DFT results

When Hf3ZrO8 (space group I-42m) (+2% biaxial strain in the (001) plane) is calculated with r2SCAN, the a-axis lattice constant is 5.168 Å, the length of lattice vector c is 10.34 Å, the mass density is 9.078 g cm⁻³, the average nearest-neighbor distance is 2.080 Å, the shortest Zr–neighbor distance in the first coordination shell is 2.094 Å and the largest Zr–ligand distance in the first coordination shell is 2.094 Å.
We ran r2SCAN on Ta2WB6 (space group R-3m) and found that its a-axis lattice constant is 5.300 Å, its length of lattice vector c is 10.04 Å, its mass density is 12.45 g cm⁻³, its average nearest-neighbor distance is 1.957 Å, its shortest W–neighbor distance in the first coordination shell is 2.428 Å and its largest W–ligand distance in the first coordination shell is 2.428 Å.
We ran PBEsol on LaInOSe2 (space group Aem2) and found that its a-axis lattice constant is 13.33 Å, its b-axis length is 5.774 Å, its length of lattice vector c is 5.827 Å, its mass density is 6.335 g cm⁻³ and its average nearest-neighbor distance is 2.483 Å.
We ran r2SCAN on monoclinic Rh7Sn3 (space group C2/m) (at a pressure of 6 GPa) and found that its a-axis lattice constant is 14.14 Å, its b-axis length is 4.012 Å, its length of lattice vector c is 5.525 Å, its mass density is 11.84 g cm⁻³, its average nearest-neighbor distance is 2.680 Å and its shortest Rh–neighbor distance in the first coordination shell is 2.616 Å.
When trigonal ScAgS2 (space group P3m1) is calculated with HSE06, the a-axis lattice constant is 3.784 Å, the length of lattice vector c is 6.779 Å, the mass density is 4.287 g cm⁻³ and the average nearest-neighbor distance is 2.518 Å.
We ran HSE06 on triclinic Sr10N4SeS3 (space group P1) ((010) in-plane biaxial strain of -3%) and found that its a-axis lattice constant is 7.200 Å, its b-axis length is 7.469 Å, its length of lattice vector c is 9.180 Å, its mass density is 4.206 g cm⁻³, its average nearest-neighbor distance is 2.609 Å and its shortest S–neighbor distance in the first coordination shell is 2.916 Å.
We ran r2SCAN on beta-W and found that its a-axis lattice constant is 5.053 Å, its mass density is 18.92 g cm⁻³, its average nearest-neighbor distance is 2.601 Å and its minimum W–neighbor distance d_min is 2.527 Å. As measured, it has a = 5.04 Å (β, cubic) and a density of 19.1 g/cm³ (β (A15, Cr3Si type), pycnometric).
When tetragonal CaMnAsH (space group P4/nmm) (at a pressure of 5 GPa) is calculated with PBEsol, the a-axis lattice constant is 3.745 Å, the length of lattice vector c is 7.816 Å, the mass density is 5.179 g cm⁻³, the average nearest-neighbor distance is 2.278 Å, the shortest As–neighbor distance in the first coordination shell is 2.365 Å and the largest As–ligand distance in the first coordination shell is 2.365 Å.
When monoclinic CBr3F3Ge (space group C2/m) (at a pressure of 1 GPa) is calculated with HSE06+D3, the a-axis lattice constant is 12.13 Å, the b-axis length is 9.249 Å, the length of lattice vector c is 6.586 Å, the mass density is 3.429 g cm⁻³, the average nearest-neighbor distance is 1.770 Å and the shortest C–neighbor distance in the first coordination shell is 1.339 Å.
When rhombohedral B2AsBi (space group R3m) is calculated with r2SCAN, the a-axis lattice constant is 3.639 Å, the length of lattice vector c is 35.74 Å, the mass density is 7.425 g cm⁻³, the average nearest-neighbor distance is 2.158 Å, the shortest Bi–neighbor distance in the first coordination shell is 2.276 Å and the largest Bi–ligand distance in the first coordination shell is 2.395 Å.
When tetragonal In3GaAs4 (space group I4/mmm) (at a pressure of 1 GPa) is calculated with r2SCAN, the a-axis lattice constant is 5.592 Å, the length of lattice vector c is 11.15 Å, the mass density is 6.802 g cm⁻³, the average nearest-neighbor distance is 2.733 Å, the shortest Ga–neighbor distance in the first coordination shell is 2.640 Å and the largest Ga–ligand distance in the first coordination shell is 2.796 Å.
When rhombohedral MoSi4C5 (space group R3m) is calculated with r2SCAN, the a-axis lattice constant is 3.091 Å, the length of lattice vector c is 39.30 Å, the mass density is 4.110 g cm⁻³, the average nearest-neighbor distance is 1.899 Å, the shortest Si–neighbor distance in the first coordination shell is 1.883 Å and the largest Si–ligand distance in the first coordination shell is 1.913 Å.
When rhombohedral ZnSiO3 (space group R3c) is calculated with PBEsol, the a-axis lattice constant is 4.858 Å, the length of lattice vector c is 12.38 Å, the mass density is 5.569 g cm⁻³ and the average nearest-neighbor distance is 1.823 Å. Experiment gives ZnSiO3 (ilmenite, R-3) a density of 5.253 g/cm³ (X-ray density, powder X-ray diffraction).
When cubic La3Cu4Sn4 (space group I-43m) is calculated with PBEsol, the a-axis lattice constant is 7.924 Å, the mass density is 7.648 g cm⁻³ and the average nearest-neighbor distance is 2.734 Å.
When Nb2SC MAX phase is calculated with PBEsol, the a-axis lattice constant is 3.268 Å, the length of lattice vector c is 11.55 Å, the mass density is 7.145 g cm⁻³ and the average nearest-neighbor distance is 2.290 Å. Experiment gives it a = 3.299 Å (293 K, powder XRD).
We ran r2SCAN+D3(BJ) on tetragonal Nb5Te2 (space group I4/mmm) ((001) in-plane biaxial strain of +1%) and found that its a-axis lattice constant is 3.474 Å, its length of lattice vector c is 24.44 Å, its mass density is 8.102 g cm⁻³, its average nearest-neighbor distance is 2.879 Å, its shortest Te–neighbor distance in the first coordination shell is 2.862 Å and its largest Te–ligand distance in the first coordination shell is 3.474 Å.